First-principles data

| Formula | Symmetry | System | Method | Remark | Result | expt. |
|---|---|---|---|---|---|---|
| Sn7GeO8 | Cm, monoclinic | - | HSE06 | - | calculated smallest direct gap 2.365 eV | - |
| LaBi2O4Cl | P4/mmm, tetragonal | - | GW (G0W0@PBE) | - | calculated band gap 1.92 eV | LaBi2O4Cl (P21/c): band gap 2.79 eV (powder, optical absorption edge) |
| L12 Ag3Au | Pm-3m, cubic | - | WC | - | volume 16.8 Å³ per atom | - |
| GeSi4 | R3m, rhombohedral | uniaxial [0001] strain of -1% | Tersoff (force field) | - | energy relative to the unstrained cell 1.070 meV/atom; uniaxial stress, positive in tension -1.670 GPa | - |
| Al2Au | I4/mcm, tetragonal | ε_biax = +2.25% in the (110) plane, all other strains zero | PBEsol | - | calculated band gap 0.00 eV | unstrained Al2Au (Fm-3m): band gap 0 eV (a metal, no gap) |
| Mo2SSe3 | P-3m1 | - | GFN1-xTB (tight binding) | doubtful: it relaxed to a cell whose proportions differ from the given one's by over 8% | hole mass (harmonic mean over directions) 1.091 m_e | - |
| CrNbO4 | Cmcm, orthorhombic | cell parameters taken from CrVO4 | PBE | - | mean electron mass 0.81 electron masses | - |
| Ru4GeSi3 | R3, rhombohedral | - | PBE | - | lattice constant a 6.724 Å; lattice constant c 8.348 Å; density 8.551 g/cm³; mean distance to the nearest neighbour 2.411 Å | - |